DFT results

Formula & Symmetry & Case & Method & Remark & Result & experiment \\
\hline
Ge3Si3N8 & C2 & - & LAK & doubtful & direction-averaged hole mass mh (harmonic mean) 1.465 m_e & - \\
NiCdBi8 & C222 & - & PBEsol & - & density 10.73 g/cm³; avg. NN distance rNN 2.843 Å; a-axis length 6.674 Å; b lattice parameter 12.54 Å; lattice constant c 6.818 Å; average first-shell bond length around the Bi site 2.824 Å & - \\
Ta4NbN5 & Amm2 & -1% biaxial strain in the (001) plane & PBEsol & - & a-axis length 2.839 Å; b lattice parameter 2.896 Å; lattice constant c 25.49 Å; density 14.05 g/cm³; avg. NN distance rNN 2.198 Å; minimum first-shell distance around Nb 2.205 Å & - \\
Si3C2Ge & Pmm2 & +1.6% biaxial strain in the (010) plane & PBEsol & doubtful: the k-mesh, or the interpolation on it, may be too coarse & volume 13.4 Å³/atom & - \\
orthorhombic In2Ga3AlSb6 & Pmm2, orthorhombic & - & PBEsol & - & a-axis length 4.422 Å; b lattice parameter 13.29 Å; lattice constant c 6.262 Å; density 5.397 g/cm³; avg. NN distance rNN 2.686 Å & - \\
orthorhombic MgTiH3 & Cmcm, orthorhombic & - & PET-OMAD-S (machine-learned potential) & - & volume 8.8 Å³/atom & - \\
GeBi2Se2Te2 & - & 2D form & PBEsol & doubtful & ionisation energy 5.75 eV & - \\
tetragonal TiNbRu4Al2 & P4/mmm, tetragonal & +2% (001) biaxial strain, out-of-plane dimension fixed & LAK & - & density of states within about 0.2 eV of the Fermi energy 0.621 states/eV per atom & - \\
zinc-blende aluminum phosphide & - & - & GFN1-xTB (tight binding) & without LO-TO splitting & maximum zone-center phonon frequency (no LO-TO splitting) 369 cm^-1 & zone-centre TO phonon = 54.5 meV (zincblende) \\
NaCrSe2 & R-3m & +4.5% shear strain between [0001] and [1-100] & PET-OMat-S (machine-learned potential) & without LO-TO splitting & maximum zone-center phonon frequency (no LO-TO splitting) 256 cm^-1 & - \\
rhombohedral Cr2FeCoO6 & R3, rhombohedral & (11-20) in-plane biaxial strain of +1% & PBE0 & - & net spin moment 1.10 Bohr magnetons per atom & - \\
Sc & P6/mmm & - & PBEsol & - & density 3.182 g/cm³; avg. NN distance rNN 3.006 Å; a-axis length 5.044 Å; lattice constant c 3.195 Å; shortest Sc nearest-neighbor distance 2.912 Å & Sc (α, P63/mmc): density = 3 g/cm³ (300 K) \\
Mg2ZnO3 & P-3m1 & -0.5% uniaxial strain along [0001] & PBEsol & - & volume 9.4 Å³/atom & - \\
Ta4CrC5 & R-3m & -1% biaxial strain in the (10-10) plane & PBEsol & - & net spin moment 0.16 Bohr magnetons per atom & - \\
MgPd & Pm-3m & on the lattice of MgAg & PBE & - & bulk elastic modulus 47 GPa & - \\
hexagonal ZrCo6Ge6 & P6/mmm, hexagonal & (11-20) in-plane biaxial strain of +0.8% & PET-OMAD-S (machine-learned potential) & - & volume 12.9 Å³/atom & unstrained ZrCo6Ge6 (P6/mmm): volume = 13.32 Å³/atom (diffraction) \\